Computed values

WC predicts that rhombohedral FeBiO3 ((11-20) biaxial strain, ε_∥ = +2%, ε_⊥ = 0) has a theoretical band-gap energy of 0.86 eV.
HSE06 hybrid DFT predicts that Ti3Si5C8 (P3m1, trigonal) (-1% (11-20) biaxial strain) has a theoretical band-gap energy of 1.51 eV.
DFT (PBEsol) gives MnPt9Au2 (P4/mmm) (-1.5% biaxial strain in the (100) plane) a theoretical band-gap energy of 0.00 eV.
r2SCAN+rVV10 gives In4Sn4SbP3 (P-43m) a theoretical band-gap energy of 0.00 eV.
B1WC predicts that HfSn2PtS8 (P3m1) (+1.2% biaxial strain in the (0001) plane) has a theoretical band-gap energy of 1.61 eV.
HSE06+D3 predicts that C2N4O4Te3 (C2/c, monoclinic) (+2.4% [010] uniaxial strain, lateral dimensions fixed) has a theoretical band-gap energy of 1.40 eV.
HSE06+D3(BJ) predicts that PtSnVSe6 (Cm, monoclinic) (in the ferromagnetic phase) has a theoretical band-gap energy of 0.00 eV.
DFT (PBEsol) gives AlMn2B2 MAB phase (120-degree spiral spin configuration) a theoretical band-gap energy of 0.00 eV. In experiments on AlMn2B2 (Cmmm), the band gap is 0 eV (metallic, no gap).
HSE06 hybrid DFT gives CaSe2 (Pna21, orthorhombic) a theoretical band-gap energy of 2.30 eV.
LC-ωPBE predicts that Cd3PbS4 (Pm, monoclinic) (+1.5% (001) biaxial strain) has a theoretical band-gap energy of 6.21 eV.
DFT (PBEsol) gives Chevrel-phase Mo6US8 (+1% (10-10) biaxial strain) a theoretical band-gap energy of 0.00 eV.
HSE06 hybrid DFT gives SnO2 (Fd-3m, cubic) (uniaxial strain ε = -3.6% along [110]) a theoretical band-gap energy of 3.67 eV. In experiments on unstrained SnO2 (tetragonal, P42/mnm), the band gap is 3.54 eV (300 K).
DFT (PBEsol) predicts that MoTiN2 (R-3m, rhombohedral) has a theoretical band-gap energy of 0.00 eV.
PBE0 predicts that KCs2SbF6 (Fm-3m, cubic) has a theoretical band-gap energy of 6.08 eV.
r2SCAN+D3(BJ)-ATM+SOC predicts that C4H20B4F2N2O6 (P-1) (at 3 GPa) has a theoretical band-gap energy of 3.81 eV.
HSE06 hybrid DFT gives Cu4AuU (F-43m, cubic) (uniaxial strain ε = +2.4% along [001]) (remark: not the ground state) a theoretical band-gap energy of 0.00 eV. Experimentally, unstrained Cu4AuU (AuBe5 type, F-43m) has a band gap of 0 eV (a metal, no gap).